Simulation summary

rhombohedral ScAl$_{2}$GaO$_{6}$ (space group R3, no. 146); rSCAN; theoretical E$_{g}$^dir 5.215 eV
cubic Ba$_{2}$BiTaO$_{6}$ (space group Fm$\bar{3}$m, no. 225); HSEsol; theoretical E$_{g}$^dir 3.626 eV; vs experiment: Ba2BiTaO6 (R-3): band gap = 3.2 eV (film, 40 nm, optical absorption)
cubic BaTiO3 (space group Pm-3m), -2.4% uniaxial strain along [110]; B3LYP; theoretical E$_{g}$^dir 3.334 eV; vs experiment: unstrained BaTiO3 (Pm-3m): band gap = 3.41 eV (thermal gap from high-temperature equilibrium conductivity (above 600 C), conductivity minimum vs PO2)
cubic OsGe (space group P2$_{1}$3, no. 198), cell parameters taken from OsSi; PBEsol; theoretical E$_{g}$^dir 0.422 eV
GaPO4 (space group I-4); PBE+D3; theoretical E$_{g}$^dir 5.166 eV; vs experiment: GaPO4 (P3121): band gap = 7.1 eV
SrTiO3 (space group P4/mbm); GW (G0W0@PBE); theoretical E$_{g}$^dir 3.387 eV; vs experiment: SrTiO3 (cubic perovskite): smallest direct gap = 3.75 eV (298 K, Gamma-Gamma)
InGaP2 (space group P-4m2), on the lattice of InGaAs2; LAK; theoretical E$_{g}$^dir 0.799 eV; vs experiment: unstrained Ga0.5In0.5P (alloy, F-43m): band gap = 1.9 eV (298 K, direct, disordered, lattice-matched to GaAs, spectroscopic ellipsometry)
anatase titanium dioxide (space group I4$_{1}$/amd, no. 141), biaxial ε$_{∥}$ = +2.4%, (001) plane; GLLB-SC; theoretical E$_{g}$^dir 4.312 eV; vs experiment: unstrained TiO2 (anatase, I41/amd): smallest direct gap = 3.5 eV
trigonal MgCd$_{2}$O$_{3}$ (space group P$\bar{3}$m1, no. 164), biaxial ε$_{∥}$ = +1%, (0001) plane; HSE06@PBE; theoretical E$_{g}$^dir 1.853 eV
trigonal In$_{3}$P$_{2}$As (space group P3m1, no. 156); GW (G0W0@PBEsol); theoretical E$_{g}$^dir 0.639 eV
trigonal HfSiC$_{2}$ (space group P3m1, no. 156); PBE; theoretical E$_{g}$^dir 0.967 eV
zincblende zinc sulfide (space group F$\bar{4}$3m, no. 216); PBE+D2; theoretical E$_{g}$^dir 2.219 eV; vs experiment: band gap = 3.54 eV (sphalerite, 298 K)
cubic perovskite potassium zinc fluoride (space group Pm$\bar{3}$m, no. 221); PBE; theoretical E$_{g}$^dir 5.161 eV
GaSe (space group P-6m2); HSE06@PBE; theoretical E$_{g}$^dir 1.526 eV; vs experiment: smallest direct gap = 2.13 eV (ε, single crystal, 4.2 K, magneto-optical absorption)
In3GaO6 (space group R3), +2.4% shear strain between [0001] and [11-20]; HSE06@PBE; theoretical E$_{g}$^dir 2.683 eV
KLaZr2O6 (space group P4/mmm); PBE0; theoretical E$_{g}$^dir 5.531 eV
BN (space group P-6m2); GW (G0W0@PBE); theoretical E$_{g}$^dir 5.874 eV; vs experiment: BN (hexagonal (layered), P63/mmc): smallest direct gap = 6.42 eV (film, 300 K, photocurrent excitation spectroscopy)
monoclinic SnSiO$_{4}$ (space group C2/m, no. 12), biaxial ε$_{∥}$ = +2%, (100) plane; HSE06@PBE; theoretical E$_{g}$^dir 4.540 eV
rocksalt lithium bromide (space group Fm$\bar{3}$m, no. 225); r2SCAN; theoretical E$_{g}$^dir 5.838 eV; vs experiment: band gap = 7.6 eV (rock salt, mostly low-temperature values)
tetragonal Li$_{2}$BaI$_{4}$ (space group P$\bar{4}$2m, no. 111); LDA; theoretical E$_{g}$^dir 3.535 eV
trigonal TiSnS$_{4}$ (space group P3m1, no. 156), under 2 GPa; PBE+rVV10L; theoretical E$_{g}$^dir 0.432 eV
monoclinic Na$_{3}$AgH$_{4}$O$_{4}$ (space group Cm, no. 8); r2SCAN+rVV10; theoretical E$_{g}$^dir 1.746 eV
orthorhombic PbMg$_{2}$SeTe$_{2}$ (space group Imm2, no. 44); mBJ; theoretical E$_{g}$^dir 2.281 eV
tetragonal ScInN$_{2}$ (space group P4/mmm, no. 123), -0.5% uniaxial strain parallel to [110]; r2SCAN0; theoretical E$_{g}$^dir 3.014 eV
wurtzite gallium nitride (space group P6$_{3}$mc, no. 186), under biaxial strain of +2.4% in the (10$\bar{1}$0) plane, other dimensions fixed; PBE; theoretical E$_{g}$^dir 1.293 eV; vs experiment: unstrained GaN (hexagonal, P63mc): band gap = 3.45 eV
rhombohedral ZrSi$_{6}$C$_{7}$ (space group R3m, no. 160); r2SCAN+rVV10; theoretical E$_{g}$^dir 1.229 eV
trigonal Mo$_{2}$S$_{3}$Se (space group P3m1, no. 156); LDA; theoretical E$_{g}$^dir 1.332 eV
sinoite (disilicon dinitride oxide), +1% uniaxial strain parallel to [100]; PBE; theoretical E$_{g}$^dir 4.833 eV
monoclinic BiSbS$_{3}$ (space group Cm, no. 8); HSE06@PBE; theoretical E$_{g}$^dir 1.188 eV
monoclinic SiGe (space group Cm, no. 8), +1.5% uniaxial strain parallel to [100]; LDA; theoretical E$_{g}$^dir 0.254 eV
orthorhombic GeSi$_{7}$ (space group Pmm2, no. 25); rSCAN; theoretical E$_{g}$^dir 0.873 eV
Sr2MgGe2O7 (space group P-421m); PBEsol+D3; theoretical E$_{g}$^dir 3.803 eV